[DFT-PBEsol] BiNbO₆Sr₂ (space group Amm2): atomic volume = 23 Å³/atom
[EAM (force field)] FeNiPt₂ (space group P4/mmm), ε_[001] = +1.2%, uniaxial: atomic volume = 13 Å³/atom
[CHGNet 0.3.0 (machine-learned potential)] NaNO2 (space group Imm2), -0.8% uniaxial strain along [010] (remark: doubtful: it relaxed to a cell whose proportions differ from the given one's by over 8%): atomic volume = 14 Å³/atom [experimental value: unstrained NaNO2 (Imm2): volume = 13.00 Å³/atom (30 K, diffraction)]
[DFT-PBEsol] MgO₇Zn₆ (space group C2/m), ε_[010] = -2.4%, uniaxial: atomic volume = 10 Å³/atom
[DFT-PBEsol] TaNb2VO10 (space group P-4): atomic volume = 14 Å³/atom
[DFT-PBEsol] C₅Ta₂Ti₂V (space group R-3m), (0001) in-plane biaxial strain of -1.5%: atomic volume = 10 Å³/atom
[DFT-PBEsol] ordered ZnSe₀.₂Te₀.₈ (space group Imm2), (001) in-plane biaxial strain of +2.25%: atomic volume = 27 Å³/atom
[DFT (LDA)] H₄KN₂Tl (space group Pm): atomic volume = 12 Å³/atom
[SevenNet-0 (machine-learned potential)] Sn3HfTi2O9 (space group P4mm): atomic volume = 14 Å³/atom
[DFT (LDA)] Hg3ZnTe4 (space group P-4m2), +2.4% biaxial strain in the (001) plane: atomic volume = 32 Å³/atom
[DFT-PBE] CGeSi₂ (space group P3m1): atomic volume = 16 Å³/atom
[DFT (LDA)] BaO₃Ta (space group Pm-3m): atomic volume = 13 Å³/atom